Computed values

AlGaN3Sc [P3m1] by PET-OMAD-S+D3(BJ) (machine-learned potential) => formation energy -1.29 eV atom⁻¹
SiS2 [P21/c], +1% biaxial strain in the (100) plane by revPBE+D3(BJ) (remark: without LO-TO splitting) => highest-frequency Γ mode without LO–TO splitting 595 cm^-1 [measured: unstrained SiS2 (bulk chain structure of edge-sharing tetrahedra, Ibam): highest zone-centre phonon = 630 cm⁻¹ (Raman)]
W2Mo2S5Se3, sheet by optB88-vdW (remark: doubtful) => ionisation energy 5.38 eV
orthorhombic nickel monogermanide [Pnma], uniaxial strain ∥ [100]: +1.6% by GGA-PBEsol => lattice parameter a 5.406 angstrom, unit-cell edge length b 3.409 angstrom, unit-cell edge length c 5.719 angstrom, theoretical density 8.276 g/cm^3, mean nearest-neighbour (NN) spacing 2.329 angstrom, minimum first-shell distance around Ge 2.329 angstrom [measured: NiGe (Pnma): a = 5.381, b = 3.428, c = 5.811 Å (diffraction, on the paper's own axes)]
F6NbZr [Fm-3m], (001) biaxial strain, ε = +3% by r2SCAN meta-GGA => electronic density of states near the Fermi level (within about 0.2 eV) 1.131 states/eV per atom
N2NbZr [P-6m2], uniaxial ε_[11-20] = +4.5%, ε_⊥ = 0 by GGA-PBE => mean nearest-neighbour (NN) spacing 2.234 angstrom, minimum first-shell distance around Zr 2.291 angstrom, longest Zr–neighbour distance in the first coordination sphere 2.336 angstrom
FeMnSSe, two-dimensional crystal, uniaxially strained in-plane by -2.4%, normal to a shortest lattice vector by GGA-PBEsol (remark: doubtful) => total magnetic moment per atom 0.31 μB/atom
ordered Mg0.5Zn0.5F2 [Cmmm], uniaxial ε_[010] = +1.6%, ε_⊥ = 0 by DFT-LDA => strain energy per atom 1.459 meV/atom, uniaxial stress (tension positive) 3.437 GPa